First-principles data

compound	symmetry	case	measured	method	remark	result
CoPt2Ni	P3m1	+3% (0001) biaxial strain	-	WC	-	density of states within about 0.2 eV of the Fermi energy 1.154 states/eV per atom; mean magnitude of the group velocity on the Fermi surface 3.031 10⁵ m/s; spin polarization near E_F -62.66 %; highest spin magnetic moment among all atomic sites 1.989 μ_B
InAlB2As4	R3m	-	-	PET-MAD-S 1.6 (machine-learned potential)	-	lowest ω_opt(Γ) (< 0 if imaginary) 42.54 cm^-1
MgCl2	Pmma	-	MgCl2 (P-3m1): volume = 22.68 Å³/atom (diffraction)	DFT-LDA	-	volume 21.4 Å³ per atom
CuMnOS	Pm	-	-	DFT (PBEsol)	-	volume 12.9 Å³ per atom
laffittite (AgHgAsS3)	-	+0.5% (001) biaxial strain	unstrained AgHgAsS3 (Cc): volume = 21.86 Å³/atom (diffraction)	DFT (PBE)	-	volume 23.8 Å³ per atom
Ce2Cl3Br3	Pm	-	-	DFT (PBE)	-	net magnetic moment μ 0.25 μ_B/atom
TiSi2O6	C222	P2 configuration, 33% heteroatomic pairs	-	PBE+U	-	total energy with respect to the C222 configuration with 67% unlike-atom pairs 12.83 meV/atom
Mo2SeS3	-	nanosheet, +0.8% uniaxial strain along the shortest lattice vector	-	HSE06@PBE	-	calculated direct gap E_g,dir 2.207 eV
SnSiO4	P-421m	-0.75% (001) biaxial strain	-	DFT (PBE)	-	lattice strain Δd/d_0 of the (001) planes 0.437 %
Sb2Te3	R-3m	+2% biaxial strain in the (0001) plane	-	DFT-LDA	-	elastic strain energy 5.553 meV/atom; average of the two in-plane principal stresses (tension taken as positive) 1.395 GPa
ZrSi5N8	Pm	-	-	DFT-LDA	-	ΔH_f -1.38 eV atom⁻¹
Ti2Cl3Br3	-	sheet	-	DFT (PBE)	-	a-axis lattice constant 6.350 Å; mean nearest-neighbor separation 2.491 Å; thickness between the outermost atoms 2.901 Å
HfTaMoC3	P3m1	+4.5% shear strain between [1-100] and [11-20]	-	MACE-MPA-0 (machine-learned potential)	-	elastic strain energy 13.28 meV/atom; tangential stress 8.351 GPa
CoNiSi4	C2/m	-	-	DFT (PBE)	-	a-axis lattice constant 12.62 Å; unit-cell edge length b 3.803 Å; cell parameter along the c axis 6.596 Å; calculated density 4.902 g/cm³; mean nearest-neighbor separation 2.313 Å; lattice angle β of the conventional cell 100.1 deg
ScAlN2	P4/mmm	sheared by +3% between the [100] and [001] axes	-	GW (G0W0 from PBE)	-	calculated band gap E_g 1.71 eV
rocksalt TiN	Fm-3m	ε_biax = +2% in the (110) plane, all other strains zero	-	DFT (PBEsol)	-	mean nearest-neighbor separation 2.126 Å; shortest N–neighbor distance in the first coordination shell 2.126 Å; first-shell N bond distance (max.) 2.147 Å
ZrPtS4	P2/m	+1% uniaxial strain parallel to [010]	-	PET-OMAD-S+D3(BJ) (machine-learned potential)	-	elastic strain energy 0.852 meV/atom; uniaxial stress σ (positive in tension) 1.425 GPa
rocksalt LiBr	-	at p = 1.5 GPa	LiBr (NaCl structure, Fm-3m) at ambient pressure: band gap = 7.95 eV	TPSS	-	calculated band gap E_g 5.41 eV
BiSbSe3	-	nanosheet	-	HSE06@PBE	-	calculated direct gap E_g,dir 1.281 eV
YGaN2	P3m1	-	-	HSEsol	-	calculated direct gap E_g,dir 2.443 eV
Ga2SiO5	Pnnm	-	-	HSE06@PBE	-	calculated band gap E_g 4.97 eV
Ta3NbNi8	P3m1	sheared by +4.5% between the [0001] and [1-100] axes	-	DFT (PBEsol)	-	density of states within about 0.4 eV of the Fermi energy 1.259 states/eV per atom; elastic strain energy 6.605 meV/atom; tangential stress 3.757 GPa
Sn7S2Se5	R-3m	-	-	DFT (PBE)	-	calculated density 5.673 g/cm³; mean nearest-neighbor separation 2.988 Å; a-axis lattice constant 4.243 Å; cell parameter along the c axis 72.67 Å; mean distance between the tin site and the 6 closest atoms 2.999 Å
SrAl2ZrO6	P4/mmm	-	-	r2SCAN meta-GGA	-	effective mass of electrons 0.65 m₀
CuZn2InSe4	I-42m	-	-	PET-MAD-S 1.6+D3(BJ) (machine-learned potential)	-	lowest ω_opt(Γ) (< 0 if imaginary) 62.40 cm^-1
HfZr3O8	P1	+3% [001] uniaxial strain, lateral dimensions fixed	-	DFT (PBE)	-	calculated direct gap E_g,dir 3.822 eV
Pb4SeTe3	P3m1	-	-	SCAN	-	volume 41.1 Å³ per atom
InNiF4	Pbcn	-	-	PBE+U	-	a-axis lattice constant 5.130 Å; unit-cell edge length b 12.71 Å; cell parameter along the c axis 5.295 Å
NaCrW2O8	P2/c	-	-	r2SCAN meta-GGA	-	highest spin magnetic moment among all atomic sites 2.850 μ_B
Hf3ZrSe8	Amm2	-	-	r2SCAN meta-GGA	-	effective mass of electrons 0.47 m₀
NaCuClBr	R3m	-	-	MACE-MPA-0 (machine-learned potential)	without LO-TO splitting	highest phonon wavenumber at q = 0 (without LO–TO splitting) 193 cm^-1
SrAl4O7	C2/c	-2.4% uniaxial strain parallel to [100]	-	DFT (PBEsol)	-	elastic strain energy 3.346 meV/atom; uniaxial stress σ (positive in tension) -3.205 GPa